First-principles data

intermetallic NiCu [Pm-3m] by PBEsol → formation energy 0.09 eV per atom
hafnium tungsten selenide HfWSe5 [I4mm], external pressure of 3 GPa by PBE → change in volume -8.186 %
NbWS4, sheet by PBEsol → formation energy -1.01 eV per atom
Cd4SSe2Te [P3m1] by Stillinger-Weber (force field) → bulk modulus 51 GPa
TiPt3S6Se2 [P3m1] by GFN1-xTB (tight binding) → density of states within about 0.4 eV of the Fermi level 0.633 states/eV per atom
potassium silver chloride KAg2Cl3 [Immm], at the lattice parameters of KNa2Cl3 by PBE0 → computed band gap 3.90 eV
titanium tantalum carbide TiTaC2 [P4/mmm] by PBE (remark: without LO-TO splitting) → highest zone-center phonon 623 cm⁻¹
ScGaAl2N4 [P3m1] by HSE03 → computed smallest direct gap 3.988 eV
Pt6Si2Ge [P-6], under +5.4% shear between [0001] and [11-20] by PBEsol → density of states within about 0.2 eV of the Fermi level 0.204 states/eV per atom, energy relative to the unstrained cell 11.76 meV/atom, shear stress 4.649 GPa
InB5N6 [P3m1] by PBE+D3(BJ) → volume 10.7 Å³ per atom
AlBN2 [Cm], +1% biaxial strain in the (001) plane, other dimensions held by PBE → energy relative to the unstrained cell 2.769 meV/atom, mean in-plane stress, positive in tension 5.158 GPa
lead niobium oxide Pb2Nb2O7 [Fd-3m], -1.6% biaxial strain parallel to (001) by LDA → computed smallest direct gap 1.055 eV
MgScS2I [I-4m2] by PBE → hole mass (harmonic mean over directions) 1.022 m_e, shear modulus (Hill average) 11.78 GPa, Young's modulus (Hill average) 32.71 GPa, elastic constant C11 53.58 GPa, elastic constant C12 45.69 GPa
HfSSe [P3m1] by GW (G₀W₀@PBE) → computed smallest direct gap 2.425 eV
MgGeSe3, sheet, on the lattice of CdGeSe3 by LDA → density of states within about 0.2 eV of the Fermi level 0.433 states/eV per atom
manganese zinc selenide MnZnSe2 [P3m1], -1.6% biaxial strain parallel to (11-20) by BLYP → volume 25.7 Å³ per atom
lanthanum yttrium phosphide LaYP2 [P4/mmm] by LDA → formation energy -1.60 eV per atom
Cs2AuSbBr6 [P4/mmm] by PBEsol → volume 34.3 Å³ per atom
Li5SbO5 [C2/m] by PBEsol → volume 9.7 Å³ per atom; vs experiment: volume = 9.64 Å³/atom (diffraction)
lithium gold germanide Li2AuGe [F-43m] by PBE → density of states within about 0.2 eV of the Fermi level 0.255 states/eV per atom, mean Fermi velocity 9.767 10⁵ m/s
strontium iron osmium oxide Sr2FeOsO6 [Fm-3m] by PET-OMat-S (machine-learned potential) (remark: without LO-TO splitting) → highest zone-center phonon 784 cm⁻¹
wurtzite AlAs [P6_3mc], +3.6% (10-10) biaxial strain, out-of-plane dimension fixed by PBEsol → computed smallest direct gap 1.157 eV; vs experiment: unstrained AlAs (cubic, F-43m): smallest direct gap = 2.95 eV
2H-InCuO2 [P63/mmc], at 3 GPa by PBE+SOC (remark: doubtful) → hole mass (harmonic mean over directions) 2.969 m_e
indium gallium sulfide InGa3S4 [P3m1] by PBE+D3(BJ) → computed smallest direct gap 1.224 eV